First-principles data

Within HSE06, K2NiF6 in Fm-3m is found to have a calculated lowest direct bandgap of 4.59 eV.
Experiment gives Bi2HgS4 (C2/m) a band gap of 1.41 eV (powder, diffuse reflectance). Within HSE06, grumiplucite (Bi2HgS4) is found to have a calculated lowest direct bandgap of 1.76 eV.